{"compound": "PbSnSi14", "space_group": "P-42m", "method": "PET-OMat-S (machine-learned potential)", "formation energy from the elements [eV/atom]": 0.13}
{"compound": "InAl4Sb5", "space_group": "Cm", "method": "LDA", "formation energy from the elements [eV/atom]": -0.14}
{"compound": "AgYOTe", "space_group": "P3m1", "method": "r2SCAN+D3(BJ)-ATM", "formation energy from the elements [eV/atom]": -1.51}
{"compound": "ordered Mo0.5W0.5Te2", "space_group": "P-3m1", "method": "rev-vdW-DF2", "formation energy from the elements [eV/atom]": -0.15}
{"compound": "PtTaS4", "space_group": "P2/m", "method": "PBE+D3(BJ)", "formation energy from the elements [eV/atom]": -0.66}
{"compound": "M'-yttrium orthotantalate", "method": "PBEsol", "formation energy from the elements [eV/atom]": -3.34, "measured": "formation enthalpy = -2067 kJ/mol, or -3.571 eV/atom (M' monoclinic, powder, 298 K, oxide melt solution calorimetry with literature oxide enthalpies)"}
{"compound": "ordered MgSe0.8Te0.2", "space_group": "I-4m2", "method": "PBEsol", "formation energy from the elements [eV/atom]": -1.13}
{"compound": "MgPdO2", "space_group": "Pmna", "method": "SevenNet-0 (machine-learned potential)", "formation energy from the elements [eV/atom]": -1.49}
{"compound": "VTaTi2Si8", "space_group": "C222", "method": "r2SCAN", "formation energy from the elements [eV/atom]": -0.48}
{"compound": "CrVP2", "space_group": "Imm2", "method": "PBEsol", "formation energy from the elements [eV/atom]": -0.73}
{"compound": "Zr2Ba2N3F3", "space_group": "P-4m2", "method": "PBEsol", "formation energy from the elements [eV/atom]": -2.34}
{"compound": "GaAlN2", "space_group": "P3m1", "system": "P3m1 order with 33% unlike pairs", "method": "MACE-MPA-0 (machine-learned potential)", "formation energy from the elements [eV/atom]": -0.99}